CdPb3Ta4O14 [R-3m] by DFT-PBEsol -> formation energy per atom -2.35 eV/atom
Ir2RhCo3 (11-20) [#156], 3.9 Å thick film by hybrid DFT (HSE06) (remark: doubtful) -> work function 4.51 eV
In4Ga4P7As [#8], Pb_In center (site 1 of 4), 1 of 12 replaced by DFT (r2SCAN) -> lattice parameter along the a axis 13.51 Å, cell parameter along the b axis 4.047 Å, c lattice constant 13.99 Å, ⟨dNN⟩ (dopant site, 4-fold coordination) 2.651 Å, atomic volume change ΔΩ/Ω0 1.117 %
BaSrMgIn (110) [#216], 5.8 Å thick film by DFT (r2SCAN) -> DOS near EF (about ±0.2 eV) 0.904 states/eV per atom
Zr4N5 [#12] by r2SCAN+rVV10 -> formation energy per atom -1.91 eV/atom
AuAsTe [Pnma], neutral As interstitial, 24-atom cell, from the pure elements by DFT (r2SCAN) -> E_form 1.21 eV
rubidium metaarsenite [#57], V_Rb^{0} center, supercell size: 32 atoms by AM05 -> total spin magnetic moment of the cell 1 μB, highest spin moment of any atom 0.168 μB
La3SeS2 [P-3m1], neutral La vacancy (next to 6 S), 24-atom cell, from the pure elements by AM05 (remark: doubtful: it includes the strain energy of another functional's geometry) -> E_form 2.85 eV
CdZrF6 [Fm-3m], (001) surface, 8.4 Å film by DFT (r2SCAN) -> valence band maximum below the vacuum level 10.35 eV
NiSi2 [Fm-3m], Mg substituting for Ni, 1 in 16 by SOGGA11 (remark: doubtful) -> DOS near EF (about ±0.4 eV) 0.353 states/eV per atom
VW3Cr4 [P4/mmm], (110) surface, 8.4 Å film by DFT (r2SCAN) -> DOS near EF (about ±0.2 eV) 0.847 states/eV per atom
Co3Zn [R-3m] by PBEsol+DMFT -> largest screened d-shell local moment in the paramagnetic phase 0.679 μB, largest instantaneous d-electron local moment 1.574 μB, quasiparticle mass enhancement 2.096
Ge4Si [Cm], Sn substituting for Si (site 2 of 2), 1 in 6 by DFT-PBEsol -> substitution energy E_sub 0.21 eV
Y2ScIn2 (100) [#127], 15.6 Å thick film by DFT (LDA) (remark: doubtful: it includes the strain energy of another functional's geometry) -> surface energy 1.48 J m⁻²
CaPd4P2 [#136] by DFT (r2SCAN) -> lattice parameter along the a axis 7.793 Å, c lattice constant 3.701 Å, theoretical density 7.797 g/cm3, avg. NN distance rNN 2.518 Å, minimum nearest-neighbour distance 2.437 Å
epsilon-Fe5Al8, Pd_Al center (12-fold site), 1 of 16 replaced by DFT (LDA) (remark: doubtful: it includes the strain energy of another functional's geometry) -> substitution energy E_sub -0.28 eV
Ti2IrPtCu2Al2 [#115] by DFT (LDA) -> DOS near EF (about ±0.4 eV) 0.547 states/eV per atom
LaCrAs2, (11-20) thin film, ca. 8 Å thick, in the ordered crystal's own setting, outermost La sites occupied by Pr by DFT-PBEsol -> net spin moment 1.00 μB/atom
Li2ReI6 [#162] by DFT-PBEsol (remark: not the ground state; doubtful) -> orientationally averaged effective hole mass (harmonic average) 1.138 m_0
CrB-type tantalum monoboride (100), 4.9 Å thick film by DFT-PBEsol -> DOS near EF (about ±0.2 eV) 0.698 states/eV per atom
Zr5C3N2 [#12], Nb_Zr center (site 3 of 3), 1 of 15 replaced by hybrid DFT (HSE06) -> substitution energy E_sub 1.28 eV
strontium orthostannate [#138], Te_Sn center, 1 of 4 replaced by DD-r2SCANH (remark: doubtful) -> computed largest spacing between adjacent energy levels near the Fermi level 3.059 eV [experiment: undoped Sr2SnO4 (Cmce): optical gap 4.6 eV (roughly, at an unstated temperature, by optical absorption)]
CoSn2 [I4/mcm] by DFT (LDA) -> formation energy per atom 0.00 eV/atom
Ta4WTe10 [#8], V_Te^{0} center (site 10 of 10), supercell size: 45 atoms by r2SCAN+rVV10 -> mean outward displacement of first-shell atoms from the defect site 0.427 Å, largest displacement magnitude among host-lattice atoms 1.746 Å
Sr2ScNbO6 [P21/c], Cl substituting for O (site 2 of 3), 1 in 24 by hybrid DFT (HSE06) -> computed HOMO-LUMO energy gap ΔEHL 0.000 eV
NaAgIn2Te4 (100) [#121], 9.6 Å thick film by hybrid DFT (HSE06) -> computed band gap Eg 1.27 eV
BaOsCoO6 [#149], Ba_i^{0} center, supercell size: 27 atoms by DFT-PBEsol (remark: doubtful: the moment doesn't fit the electron count, so bands are partly filled on this k-mesh) -> computed HOMO-LUMO energy gap ΔEHL 0.000 eV
L12 TaRh3 (111) [#221], 13.3 Å thick film by DFT-PBEsol -> work function 5.07 eV
scheelite-type scandium vanadate (101), 8.8 Å thick film by HISS -> computed band gap Eg 5.12 eV [experiment: bulk ScVO4 (I41/amd): optical gap 3.49 eV (77 K, lowest band of the luminescence excitation spectrum)]
ThCl4 [I41/a], (101) surface, 11.5 Å film by r2SCAN+SOC -> E_vac − E_CBM 4.38 eV
zinc-blende mercury telluride, As_Te center, 1 of 16 replaced by SOGGA -> computed HOMO-LUMO energy gap ΔEHL 0.000 eV
Ge3Si2C (100) [#119], H-terminated 3.7 Å slab by DFT-PBEsol -> valence band maximum below the vacuum level 4.38 eV